DFT results

Calculations on Zn3STe2 [I-4m2] with PBEsol+D3 yield a Debye temperature from elastic wave velocities of 241.3 K. With DFT (r2SCAN), we obtain for Ag [Fm-3m] (-2% biaxial strain in the (001) plane) a room-temperature resistivity of 1.7 μΩ cm. Experimentally, unstrained Ag (Fm-3m) has a resistivity of 1.6 μΩ cm (bulk). Calculations on hexagonal ZrMoTiC [#186] with DFT-PBEsol yield a lowest zone-center optical phonon frequency (negative if imaginary) of -63.94 cm^-1. With HSE06@PBE, we obtain for wurtzite GaN [P63mc] (-1.6% biaxial strain in the (11-20) plane) a theoretical band gap E_g of 3.34 eV. In experiments on unstrained GaN (wurtzite, P63mc), the band gap is 3.4 eV (at Γ). With DFT (LDA), we obtain for half-Heusler FeVSb (same cell size and shape as NbFeSb) a maximum site-projected spin moment of 0.000 Bohr magnetons. With PET-OMAD-S (machine-learned potential), we obtain for orthorhombic Al4Ba [#69] a VRH shear modulus G of 26.20 GPa, a Young's modulus E in the Hill approximation of 66.74 GPa, a maximum zone-centre vibrational frequency of the computational cell of 329.4 cm^-1, a Poisson's ratio ν_H in the Hill approximation of 0.274, a polycrystalline P-wave velocity of 4.866 km/s and a v_t (polycrystal) of 2.716 km/s. With DFT-PBEsol, we obtain for tetragonal K2HI [#123] a Debye temperature from elastic wave velocities of 173.2 K. Calculations on Cd2ZnGe [F-43m] with DFT-PBEsol yield a lowest zone-center optical phonon frequency (negative if imaginary) of 61.47 cm^-1. Calculations on MgCu2-type SrAl2 [Fd-3m] with DFT-PBEsol yield a density of 3.423 g/cm3, an average nearest-neighbor distance of 3.062 Å, an a-axis length of 8.191 Å and a mean distance d_avg of the 6 nearest atoms from the Al site of 2.896 Å. As measured, it has a = 8.325 Å. As measured, SrAl2 (orthorhombic, Imma) has a density of 3.12 g/cm³. Calculations on Ta2WN3 [P-6] with DFT-PBEsol yield a density of states within about 0.2 eV of the Fermi energy of 0.370 states/eV per atom, a VRH shear modulus G of 142.2 GPa, a Young's modulus E in the Hill approximation of 373.6 GPa, a second-order elastic constant C11 of 485.6 GPa, a second-order elastic constant C12 of 270.5 GPa and a second-order elastic constant C13 of 220.4 GPa. Calculations on hexagonal MoMgN2 [#194] (at 4 GPa) with PET-OMat-S (machine-learned potential) yield an orientation-averaged phonon thermal conductivity at room temperature of 57.43 W m⁻¹ K⁻¹, a lattice contribution to the thermal conductivity normal to the c axis at room temperature of 71.81 W m⁻¹ K⁻¹, a κ_L along the c axis at room temperature of 28.66 W m⁻¹ K⁻¹ and a mean κ_lat of the monoisotopic crystal at room temperature of 71.21 W m⁻¹ K⁻¹. Calculations on trigonal Zn2MgSe2Te [#156] with PBE+D3(BJ) yield a theoretical band gap E_g of 0.84 eV. With DFT (r2SCAN), we obtain for rock-salt NbC [Fm-3m] (remark: without LO-TO splitting) a highest Γ-point phonon frequency of 511 cm^-1. In the lab, NbC (Fm-3m) shows a zone-centre TO phonon of 17 THz (zone-centre optical mode, TO and LO not distinguished). Calculations on B3 AlP ((001)-plane biaxial strain: +1.5%) with PET-OMAD-S (machine-learned potential) yield an energy relative to the unstrained structure of 3.237 meV/atom and a mean in-plane stress (negative in compression) of 1.691 GPa. With RPBE+SOC, we obtain for kotulskite (PdTe) [#194] ((0001)-plane biaxial strain: -0.75%) a density of states within about 0.2 eV of the Fermi energy of 0.502 states/eV per atom and a mean carrier speed at the Fermi energy of 5.481 10⁵ m/s. With DFT-PBEsol, we obtain for tetragonal Al2RhIr [#123] (m/n superlattice, m = 2, n = 2) a mean atomic volume of 13.2 A^3/atom.